Within HSE06@PBE, the (001) surface of baddeleyite (zirconia) (5.2 Å slab) is found to have a computed band gap of 5.90 eV. Experimentally, bulk ZrO2 (P21/c) has a band gap of 5.3 eV. Within WC, a 2D form of boron nitride is found to have a computed band gap of 4.66 eV. A sheet of α-GeSe (Pnma) (3 layers) was studied in HSE06@PBE, where its computed band gap equals 1.40 eV. Measurements on GeSe (Pnma) find a band gap of 1.26 eV (nanostructure, 4 layers, diffuse reflectance). Within PBEsol, the (010) surface of GaAlS3 (C2/m) (5.4 Å film) (remark: doubtful: the cells may differ in a second way, such as a distortion that only some of them made, so their differences needn't come from the stated change) is found to have a computed band gap of 1.84 eV. Within HSE06@PBE, rhombohedral cadmium zinc selenide (CdZnSe2) (R3m) is found to have a computed band gap of 1.44 eV. In the lab, CdZnSe2 (alloy, F-43m) shows a band gap of 2.1 eV (experimental value quoted from Adachi's 2009 compilation). The (010) surface of orthorhombic Ga3PAs2 (Imm2) (17.8 Å slab) was studied in LDA, where its computed band gap equals 0.82 eV. Within HSE06@PBE, a sheet of BiSbSe2Te (R3m) (1 layer) is found to have a computed band gap of 1.25 eV. Measurements on bulk BiSbSe2Te (tetradymite solid solution, R-3m) find a band gap of 0.3 eV (77 K, scanning tunneling spectroscopy). monoclinic indium monoselenide (C2/m) was studied in HSE06@PBE, where its computed band gap equals 1.11 eV. In the lab, InSe (hexagonal) shows a band gap of 1.32 eV (30 K). Within HSEsol, the (010) surface of ZrTiO4 (P21/m) (3.8 Å film) is found to have a computed band gap of 5.67 eV. Measurements on bulk ZrTiO4 (alloy, Pbcn) find a band gap of 3.65 eV (diffuse reflectance at room temperature). Within PBEsol, orthorhombic aluminum tin oxide (Al2SnO5) (Cmcm) is found to have a computed band gap of 3.23 eV. The (100) surface of monoclinic niobium diarsenide (C2/m) (16.4 Å slab) was studied in LDA, where its computed band gap equals 0.00 eV. Measurements on bulk NbAs2 (C2/m) find a band gap of 0 eV (a metal, no gap). Within optB88-vdW, tetragonal Fe4MnCo2Pt intermetallic (P4/mmm) is found to have a computed band gap of 0.00 eV. Within PBE+D3(BJ), the (100) surface of InGa2As3 (Imm2) (10.2 Å film) is found to have a computed band gap of 0.79 eV. Within optB86b-vdW, Td-tungsten ditelluride is found to have a computed band gap of 0.00 eV. Measurements on WTe2 (1T' monolayer, Pmn21) find a band gap of 0.06 eV (monolayer, film, ARPES). The (100) surface of tetragonal beryllium cadmium tin phosphide (BeCdSn2P4) (I-4) (11.3 Å slab) was studied in PBE, where its computed band gap equals 0.87 eV. The (100) surface of orthorhombic cobalt nickel boride (CoNiB2) (Pmn21) (7.4 Å slab) was studied in r2SCAN+rVV10, where its computed band gap equals 0.00 eV.